compound & symmetry & measured & theory & volume [Å³/atom] \\
\hline
monoclinic Sr3CaPd2Ni2As8 & #8 & - & PBEsol & 20.3 \\
tetragonal CdHg2ZnS4 & #121 & - & r²SCAN & 24.1 \\
trigonal Cs3RbKNaAs2 & #156 & - & HSE06 & 41.9 \\
Sc3RuGa2Al3 & P-62m & - & PBEsol & 17.3 \\
orthorhombic CdHg3STe3 & #38 & - & r²SCAN & 32.9 \\
hexagonal KMo3Te3 & #176 & - & PET-OMat-S (machine-learned potential) & 28.0 \\
tetragonal ZrVCu2Ga4 & #99 & - & PBEsol & 14.9 \\
tetragonal YbCuAs2 & #129 & volume 17.98 Å³/atom (diffraction) & PBEsol & 17.7 \\
orthorhombic LaCuRuGe2 & #22 & - & r2SCAN+rVV10 & 18.3 \\
HfZr7N8O4 & Imm2 & - & MACE-MPA-0+D3(BJ) (machine-learned potential) & 17.9 \\
orthorhombic Zr2TiCo2Si3 & #36 & - & PBEsol & 14.5 \\
trigonal Pd2Au3CuSn6 & #164 & - & PBEsol & 20.7 \\